* Sr2SbI (R-3m): PBEsol average volume per atom 38.3 Å3/atom
* CuAu-ordered GaP0.5As0.5, biaxially strained by +2% in the (001) plane: PBEsol (remark: doubtful) n_avg (long-wavelength limit, mean over directions) 3.579
* tantalum phosphide (TaP) (Cmcm): LDA average volume per atom 14.6 Å3/atom
* Zr2TiS2Se4 (P3m1): vdW-DF3-opt1 calculated VBM–CBM gap 0.00 eV
* LuCd2SbO6 (C2/m): PBEsol photon energy at which the absorption coefficient reaches 10 μm⁻¹ 3.379 eV, reflectance (589 nm) 16.70 %, refractive index at 589 nm 2.371, imaginary part of the refractive index at 589 nm 0.146, refractive index at 193 nm 2.491, imaginary part of the refractive index at 193 nm 0.715
* SiSn (P-3m1): GFN1-xTB (tight binding) average volume per atom 27.4 Å3/atom
* Zn2Ti5 (C2/m): PET-OMat-S (machine-learned potential) bulk modulus 104 GPa
* CdHgSTe (R3m), biaxially strained by -2% in the (0001) plane: r²SCAN (remark: without LO-TO splitting) highest phonon wavenumber at q = 0 (without LO–TO splitting) 259 cm^-1
* Fe4USi4 (I4/m), biaxially strained by +3.6% in the (001) plane, cell otherwise fixed: PET-OMat-S (machine-learned potential) (remark: not the ground state) strain energy Es 38.15 meV atom⁻¹, average in-plane stress (σxx + σyy)/2 (tensile > 0) 11.16 GPa
* Li2SiO3 (Cmc21), +2.4% uniaxial strain along [010]: LDA average volume per atom 9.7 Å3/atom; vs observed: unstrained Li2SiO3 (Cmc21): volume = 9.83 Å³/atom (298 K, diffraction)
* Ag2SnPbTe4 (Fmm2), on the lattice of Ag2SnGeTe4: PBEsol average nearest-neighbor distance ⟨dNN⟩ 2.743 Å, average of the 4 shortest interatomic distances from the Pb site 2.993 Å
* CdNi6Mn (P4/mmm): PBEsol ΔEf 0.03 eV/atom